DFT results

Within PET-OMAD-S (machine-learned potential), Be4 Cd2 Se3 Te3 [P3m1] (+2.4% biaxial strain in (0001), no Poisson relaxation) is found to have an E(ε) − E(0) of 9.692 meV per atom and a mean in-plane normal stress in the tension-positive convention of 2.682 GPa.

Within GGA-PBEsol, naquite (iron monosilicide) (under 4 GPa) is found to have a volume of 10.5 Å³ per atom.

Ag1 Hf1 W1 [P4/nmm] was studied in r²SCAN-L (remark: doubtful: it includes the strain energy of another functional's geometry), where its enthalpy of formation equals -0.02 eV/atom.

Ge2 Mg2 Se3 Te3 [Cm] ((001) biaxial strain, ε = +1%) was studied in r²SCAN+rVV10, where its unit-cell parameter a equals 17.32 angstrom, its lattice constant b equals 4.111 angstrom, its lattice parameter c equals 7.564 angstrom, its ρ equals 5.030 g/cc, its average nearest-neighbour interatomic distance equals 2.646 angstrom and its smallest first-neighbour distance of selenium equals 2.582 angstrom.

carbon tetrafluoride (CF₄) [C2/c] (under 8 GPa) was studied in rVV10 (remark: without LO-TO splitting), where its top zone-centre optical mode equals 1242 cm⁻¹.

Within PET-OMat-S (machine-learned potential), Cu1 Rh1 [Pm3̄m] is found to have a G_Hill of 35.86 GPa, a Hill-averaged Young's modulus of 100.6 GPa, a stiffness matrix element C11 of 173.9 GPa, a stiffness matrix element C12 of 172.8 GPa, a stiffness matrix element C44 of 117.0 GPa and a Poisson's ratio (Voigt–Reuss–Hill average) of 0.403.

Within evGW0@r²SCAN, Bi2 Cu1 Na1 O2 S2 [P4̄m2] is found to have a theoretical band gap Eg of 1.49 eV.

Within optB88-vdW, Al5 Rh2 Ti1 [Cm] (in the TiNi₂Al₅ lattice) is found to have a DOS within ~0.2 eV of EF of 0.531 states/eV per atom.

H8 N1 O2 P1 Si2 [P2₁/c] was studied in rVV10, where its theoretical lowest direct band-gap energy E_dir equals 3.086 eV.

Al2 Co2 Ni1 Ru1 [P3m1] (under 2.5 GPa) was studied in r²SCAN, where its magnetization M equals 0.41 μB/atom.

Within optPBE-vdW, N [R-3c] (at 2 GPa) is found to have a theoretical band gap Eg of 6.54 eV. Experiment gives N2 (Pa-3) an optical gap of 8.5 eV (film, 6 K, VUV absorption).

BiP [R3m] (at 0.5 GPa) was studied in GGA-PBEsol, where its ρ equals 8.114 g/cc, its average nearest-neighbour interatomic distance equals 2.744 angstrom and its shortest interatomic distance involving Bi equals 2.744 angstrom.

Within BEEF-vdW, As1 Cu1 Eu1 [I4₁md] is found to have a magnetization M of 2.33 μB/atom. Experiment gives As1 Cu1 Eu1 (hexagonal Ni2In-type, P63/mmc) a saturation moment per atom of 2.333 μB (single crystal, in a saturating field, 2 K, vibrating sample magnetometry).

Al1 Ga1 Rh2 Ti2 [P6̄m2] was studied in GGA-PBEsol (remark: without LO-TO splitting), where its top zone-centre optical mode equals 339 cm⁻¹.

Al2 Co1 Ni3 [Pmmm] (uud spin arrangement) was studied in MS0, where its magnetization M equals 0.15 μB/atom.

Within GGA-PBEsol, Ag1 Co1 Rh6 [P4/mmm] (remark: not the ground state) is found to have a ρ of 12.00 g/cc, an average nearest-neighbour interatomic distance of 2.623 angstrom, a unit-cell parameter a of 5.382 angstrom, a lattice parameter c of 3.746 angstrom and a mean Ag-site bond distance (CN = 12) of 2.713 angstrom.